## CsWBr6 (space group R-3m), +4.5% biaxial strain in the (0001) plane
r²SCAN results
N(E) within ~0.2 eV of E_F: 1.461 states/eV per atom
strain energy E_s: 7.734 meV per atom
direction-averaged in-plane stress σ_ip (positive for tension): 0.596 GPa

## Ga4SiO4 (space group I-4)
GGA-PBEsol results
theoretical energy band gap: 1.05 eV

## CoPdAg2In (space group P3m1)
SCAN results
N(E) within ~0.2 eV of E_F: 0.468 states/eV per atom
spin polarisation of the electronic states near the Fermi level: -19.46 %
largest atomic spin magnetic moment: 2.019 μB

## KRb3Br2Cl2F4 (space group Amm2)
r²SCAN results
electron effective mass m*: 1.47 m_e

## Hf2ZrTiN4 (space group Pmmm)
GGA-PBEsol results
θ_D^el: 603.6 K

## FrPdH2 (space group Cmcm)
HISS results
theoretical energy band gap: 0.00 eV

## CaPb3 (space group Pm-3m)
GGA-PBEsol results
compression modulus: 44 GPa

## Fe6BGe2 (space group P-62m)
HISS results
remark: doubtful: the cell isn't fully relaxed
cell volume per atom: 12.5 Å3/atom

## TiZnB (space group P-3m1)
GGA-PBEsol results
basal-plane ρλ: 14.01 10⁻¹⁶ Ω m²
ρ × λ parallel to the c axis: 40.25 10⁻¹⁶ Ω m²
ν_VRH: 0.290
longitudinal sound speed in the polycrystalline material: 6.294 km/s
speed of sound (shear waves, polycrystal): 3.425 km/s
θ_D^el: 494.2 K

## CaSbO2Cl (space group P21/m), +2% biaxial strain in the (001) plane, other dimensions held
DD-r2SCANH+SOC results
theoretical energy band gap: 5.53 eV

## BeZn3Te4 (space group P-43m), +3% biaxial strain in the (001) plane, other dimensions held
HSE results
theoretical direct band gap: 2.308 eV

## ordered Mg0.5Hg0.5GeAs2 (space group I-4), +2.4% uniaxial strain along [001], other dimensions held
r2SCANh results
theoretical energy band gap: 0.69 eV

## MgRuAs (space group P4/nmm)
HSEsol results
theoretical energy band gap: 0.00 eV

## La2Fe2Al2C (space group C2/m)
HSE results
lowest q = 0 optical phonon frequency ν_opt (minus sign if imaginary): 110.9 cm-1

## Ti3MoWAl (space group I4/mmm)
HSE results
remark: without LO-TO splitting
highest optical phonon frequency at Γ: 327 cm-1

## SbSeCl (space group P63mc)
PET-OMat-S+D3(BJ) (machine-learned potential) results
cell volume per atom: 27.9 Å3/atom

## Sc5GaN6 (space group Pmmm)
GGA-PBEsol results
remark: doubtful: the gap is so narrow that the bands may be inverted
hole conductivity effective mass (directional harmonic mean): 0.327 m_e

## Rb2ZrClI3Br2 (space group Cm)
PET-OMat-S (machine-learned potential) results
formation energy per atom: -1.63 eV atom⁻¹

## SiC (space group P42/mnm)
PBEsol on HSE06 bands + SOC results
remark: doubtful
electron mobility along the c axis at 300 K: 1217 cm²/Vs
300 K hole mobility μ_p, avg. over crystal directions: 360.9 cm²/Vs
hole mobility in the ab plane at 300 K: 477.4 cm²/Vs
hole mobility along the c axis at 300 K: 127.8 cm²/Vs
observed: SiC (4H, P63mc): electron mobility 0.1 m²/(V s) (along c), hole mobility 120 cm²/(V s) (in the basal plane, 298 K), hole mobility 115 cm²/(V s) (along c, 298 K, light doping, 1e14 cm-3); SiC (6-layer polytype, P63mc): hole mobility 90 cm²/(V s) (300 K, handbook's upper value for pure samples)

## BaRuCdH6 (space group Cm)
MVS results
theoretical direct band gap: 1.516 eV

## GaAl2Sb3 (space group Immm)
LDA results
cell volume per atom: 22.2 Å3/atom

## In2PbBr6 (space group R3)
PET-OMat-S+D3(BJ) (machine-learned potential) results
isotropic shear modulus μ (Hill approximation): 4.99 GPa
VRH Young's modulus: 12.65 GPa
single-crystal elastic constant C11: 17.28 GPa
single-crystal elastic constant C12: 5.85 GPa
single-crystal elastic constant C13: 4.34 GPa
single-crystal elastic constant C33: 17.82 GPa

## Fe7Ni (space group Im-3m)
HSE results
theoretical energy band gap: 0.00 eV

## hcp Rh (space group P63/mmc), at 12 GPa
MN15-L results
N(E) within ~0.2 eV of E_F: 1.538 states/eV per atom